When V6FeNi [Pm-3, No. 200] is calculated with DFT (PBEsol), the formation enthalpy is -0.2 eV/atom.
When Na5AgF6 [P2/m, No. 10] (uniaxially strained by +1.6% along [100]) is calculated with DFT (PBE), the electron effective mass m* is 0.70 m₀.
When ordered Si0.5Ge0.5 [Ama2, No. 40] is calculated with GFN1-xTB (tight binding), the cell volume per atom is 23 Å³/atom.
When MgHg3ZnTe5 [Imm2, No. 44] (ε_biax = +0.75% in the (100) plane) is calculated with DFT (PBEsol), the d_max from Zn to its first coordination shell is 2.680 Å and the ε_⊥ (normal to the (100) plane) is -0.660 %.
We ran MACE-MPA-0 (machine-learned potential) on AgCuAl2 [Pmm2, No. 25] (uniaxially strained by +4.5% along [001]) and found that its strain energy is 6.362 meV/atom and its uniaxial stress σ (positive in tension) is 2.575 GPa.
When B2 MgPd is calculated with DFT-LDA, the cell volume per atom is 15 Å³/atom. When it is measured, the volume is 15.78 Å³/atom (diffraction).
When rhombohedral LaFeO3 is calculated with MS2, the net spin moment is 0.0 μB per atom. Measurements on LaFeO3 (orthorhombic perovskite, Pnma) find a saturation moment per atom of 0.0088 μB (single crystal, in a saturating field, weak ferromagnetic moment of canted antiferromagnet, bulk).
When Y3ScIn4Ga4N12 [P3m1, No. 156] is calculated with DFT (PBE) (remark: doubtful: it includes the strain energy of another functional's geometry), the formation enthalpy is -0.4 eV/atom.
When SnGe2SiS5 [Cm, No. 8] is calculated with HSE06@PBE, the calculated direct band gap is 1.701 eV.
We ran PW91 on TiTaNbCo9 [P4mm, No. 99] and found that its density of states N(E) averaged over approximately E_F ± 0.4 eV is 1.093 states/eV per atom.
We ran DFT (PBEsol) on ordered K0.6Na0.4Br [I4/mmm, No. 139] and found that its electron effective mass m* is 0.36 m₀.
We ran DFT (PBE) on V2O3 [R-3m, No. 166] (P = 8 GPa) and found that its cell volume per atom is 15 Å³/atom. Experiment gives V2O3 (R-3c) at ambient pressure a volume of 9.91 Å³/atom (diffraction).
When MnFe2Ni3 [P4/mmm] (+0.8% biaxial strain in the (001) plane) is calculated with DFT-LDA, the cell volume per atom is 10 Å³/atom.
When HfCoPt2Si4 [Pm, No. 6] is calculated with PET-OMat-S (machine-learned potential), the softest optical mode frequency at q = 0 (negative if unstable) is 39.84 1/cm.
When NbWIr2O8 [Pm, No. 6] is calculated with r2SCAN meta-GGA (remark: doubtful: it includes the strain energy of another functional's geometry), the formation enthalpy is -1.6 eV/atom.
We ran DFT (PBE) on TiO2 (anatase) (P = 4 GPa) and found that its cell volume per atom is 11 Å³/atom. Measurements on TiO2 (I41/amd) at ambient pressure find a volume of 11.36 Å³/atom (diffraction).